Calculated properties

According to SevenNet-l3i5 (machine-learned potential), Mg6PtAg2 (P-3m1) has a volume of 19.2 Å³/atom. According to PET-MAD-S 1.6 (machine-learned potential), neutral Va_Re (4-fold site) in Mo2Re2S5Te3 (Pm) (48-atom host supercell, chemical potentials taken from the elemental phases) (remark: doubtful: it includes the strain energy of another functional's geometry) has a defect formation energy of 1.16 eV. At the DFT-LDA level, MgZrIrIn (F-43m) (remark: doubtful: it includes the strain energy of another functional's geometry) shows an energy of formation of -0.52 eV/atom. At the MS1 level, Pb_Ga (site 1 of 2) in InGaAlP3 (Pm) (1-in-4 replacement) (remark: doubtful) shows a net spin moment of the cell of 0.258 μB and a largest spin moment on one atom of 0.035 μB. At the optB88-vdW level, the (010) surface of TaO2 (P21/c) (7.2 Å film) (remark: doubtful: it includes the strain energy of another functional's geometry) shows a surface energy of 1.53 J/m2. According to DFT (PBEsol), La2Ag3Cu2 (C2/m) has a density of states within about 0.4 eV of the Fermi level of 0.609 states/eV per atom. According to optB88-vdW, CuHfP2 (P4/nmm) (remark: doubtful: it includes the strain energy of another functional's geometry) has an energy of formation of -0.68 eV/atom. According to rVV10, a two-dimensional crystal of SnTeS4 (C2/m) (2L) has a hole mass (harmonic mean over directions) of 0.586 m_e. According to r2SCAN meta-GGA, neutral Va_C (next to 6 Ti) in Ti3WAl2C2 (P3m1) (supercell size: 32 atoms) has a density of states within about 0.4 eV of the Fermi level of 0.463 states/eV per atom. According to r2SCAN meta-GGA, Pt5In2 (Cccm) has a lattice constant a of 6.850 Å, a lattice constant b of 12.26 Å, a lattice constant c of 5.693 Å, a density of 16.74 g/cm³, a mean distance to the nearest neighbour of 2.747 Å and a shortest distance between two atoms of 2.723 Å. According to HSE06 hybrid DFT, Pb_Sn in TaSn2 (P3_212) (1-in-18 replacement) has a density of states within about 0.4 eV of the Fermi level of 0.350 states/eV per atom. At the WC level, a (010)-oriented surface of Al5P2As2Sb (Cm) (6.0 Å thick) (remark: doubtful: it includes the strain energy of another functional's geometry) shows a surface energy of 0.88 J/m2. According to r2SCAN meta-GGA, a (10-10)-oriented surface of ScHf2N3 (P-3m1) (13.7 Å thick) has a work function of 4.13 eV. According to WC, Cu2ZnGeS2Se2 (Pmn2_1) has a computed band gap of 0.26 eV. Measurements on Cu2ZnGeS2Se2 (alloy, I-4) find a band gap of 1.69 eV (film, external quantum efficiency edge). At the HISS level, SiO2 (P1) shows a computed widest gap near the Fermi level of 8.550 eV and a computed gap between filled and empty levels of 8.550 eV. When SiO2 (amorphous, fused silica) is measured, the band gap is 9.0 eV (298 K). According to rev-vdW-DF2, the (11-20) surface of La2RhAs2 (P63/mmc) (4.2 Å film) (remark: doubtful) has a work function of 3.67 eV. According to PBEsol+D3(BJ), a (100)-oriented surface of RbKMgH4 (I4mm) (10.1 Å thick) has an electron affinity of 1.00 eV. At the r2SCAN meta-GGA level, a (10-10)-oriented surface of IrCu3 (P6_3/mmc) (13.4 Å thick) shows a mean distance to the nearest neighbour of 2.502 Å, a distance between the film's outermost nuclei of 11.64 Å and a shortest distance between two atoms of 2.464 Å. At the TM level, Sc3Se (Cmcm) shows a density of states within about 0.4 eV of the Fermi level of 1.000 states/eV per atom. At the optB88-vdW level, Sc5Si2Sb (Fmmm) shows a density of states within about 0.4 eV of the Fermi level of 1.213 states/eV per atom. According to HSE06 hybrid DFT, a (010) surface slab of Ca2Pt2Cd (thickness ~9 Å, Ni replacing the outermost Pt atoms) has a density of states within about 0.2 eV of the Fermi level of 0.288 states/eV per atom. At the r²SCAN+rVV10 level, Co2RhPd12 (C2/m) shows a computed band gap of 0.00 eV. According to r2SCAN meta-GGA, Ga3N2P (R3) has a lattice constant a of 5.902 Å and a lattice constant c of 16.77 Å. According to DFT (PBEsol), neutral Fe_Nb in a sheet of FeNb2S6 (supercell size: 27 atoms) has a density of states within about 0.4 eV of the Fermi level of 0.417 states/eV per atom, a spin polarisation near the Fermi level of -33.59 %, a net spin moment of the cell of 6.493 μB and a largest spin moment on one atom of 2.131 μB.